Calculated properties

crystal & symmetry & case & functional & remark & result & measured \\
\hline
Al$_{2}$NP & P$\bar{4}$m2 & - & MACE-MPA-0 (machine-learned potential) & - & volume 14.8 Å³/atom & - \\
CsK$_{2}$ & P6$_{3}$/mmc & - & MACE-MPA-0 (machine-learned potential) & - & volume 86.8 Å³/atom & volume = 87.50 Å³/atom (diffraction) \\
Co2Ni3Si10 & I4/mmm & - & GGA-PBEsol & - & formation energy -0.53 eV/atom & - \\
Li$_{2}$HfWO$_{6}$ & R3 & - & GLLB-SC & doubtful & electron effective mass 1.76 m_e & - \\
wurtzite AlSb & P63mc & -2.25% biaxial strain in the (10-10) plane & PET-MAD-S 1.6+D3(BJ) (machine-learned potential) & without LO-TO splitting & highest zone-center phonon 342 cm-1 & unstrained AlSb (F-43m): highest zone-centre phonon = 319 cm⁻¹ (infrared reststrahlen reflectivity) \\
Sr$_{4}$VCr$_{6}$O$_{16}$ & Imm2 & - & r²SCAN & - & largest spin moment on one atom 2.800 μB & - \\
GeSi$_{2}$P$_{4}$ & P2$_{1}$/m & biaxially strained by -1.2% in the (100) plane & GGA-PBEsol & - & energy relative to the unstrained cell 2.185 meV/atom; mean in-plane stress, positive in tension -1.165 GPa & - \\
ordered Sc$_{0.5}$In$_{0.5}$N & P3m1 & biaxially strained by +1.5% in the (0001) plane & GW (G0W0 from PBE) & - & computed band gap 2.03 eV & - \\
RbKRhF$_{6}$ & F$\bar{4}$3m & ε_[001] = +0.75%, uniaxial & GGA-PBE & - & density of states within about 0.2 eV of the Fermi level 0.802 states/eV per atom; spin polarisation near the Fermi level -99.60 %; largest spin moment on one atom 0.678 μB & - \\
ordered ZnS$_{0.5}$Se$_{0.5}$ & R3m & - & PBE+D3(BJ) & - & volume 21.0 Å³/atom & - \\
Li$_{3}$SbNi$_{2}$O$_{6}$ & C2/m & ordered, space group C2/m, 67% unlike pairs & SCAN & - & largest spin moment on one atom 1.658 μB & Li3SbNi2O6 (C2/m): ordered moment = 1.62 μB (for Ni, at a low temperature, by neutron diffraction, on a powder) \\
KSc$_{3}$VP$_{4}$ & P$\bar{4}$3m & biaxially strained by +2.4% in the (001) plane & GGA-PBEsol & - & density of states within about 0.2 eV of the Fermi level 1.073 states/eV per atom; energy relative to the unstrained cell 4.906 meV/atom; mean in-plane stress, positive in tension 1.242 GPa & - \\
Ge$_{2}$Si & I$\bar{4}$m2 & biaxially strained by +1% in the (001) plane & r²SCAN & - & volume 22.1 Å³/atom & - \\
CaSrTi2O6 & Amm2 & -1% biaxial strain in the (001) plane & GGA-PBE & - & hole mass (harmonic mean over directions) 1.258 m_e & - \\
MoTe2 & - & sheet, +4.5% uniaxial strain in its plane, at right angles to a shortest lattice vector, other dimensions held & r²SCAN & - & energy relative to the unstrained cell 18.44 meV/atom; uniaxial stress, positive in tension 3.421 N/m & - \\
TiTa$_{3}$Ru$_{4}$ & Cmmm & - & LDA & - & volume 14.8 Å³/atom & - \\
SbFe$_{7}$O$_{12}$ & Cm & - & PBE+U & - & magnetic moment 0.25 μB/atom & - \\
WPtS$_{2}$Se$_{2}$ & C2/m & - & r2SCAN+rVV10 & - & lattice constant a 12.57 Å; lattice constant b 3.484 Å; lattice constant c 6.316 Å; density 8.068 g/cm³; mean distance to the nearest neighbour 2.441 Å; β of the conventional cell 116.5 ° & - \\
WMoS2Se2 & Cm & +2.4% uniaxial strain along [001] & PET-OMAD-S+D3(BJ) (machine-learned potential) & - & volume 17.8 Å³/atom & - \\
InSb & Immm & -1.5% biaxial strain in the (100) plane & GGA-PBE & - & density of states within about 0.2 eV of the Fermi level 0.397 states/eV per atom; mean Fermi velocity 12.54 10⁵ m/s; energy relative to the unstrained cell 4.204 meV/atom; mean in-plane stress, positive in tension -1.288 GPa & - \\
zinc-blende silicon carbide & - & - & HSE06@PBE & - & computed band gap 2.26 eV & band gap = 2.3 eV \\
LiMgP & P4/nmm & - & HSE06@PBE & - & computed smallest direct gap 2.441 eV & - \\
hcp Ag & P63/mmc & - & GGA-PBEsol & - & lowest optical phonon at the zone centre (negative if imaginary) 68.91 cm⁻¹ & - \\
Sr$_{2}$PbTiO$_{6}$ & I4/m & - & SevenNet-l3i5 (machine-learned potential) & - & formation energy -2.40 eV/atom & - \\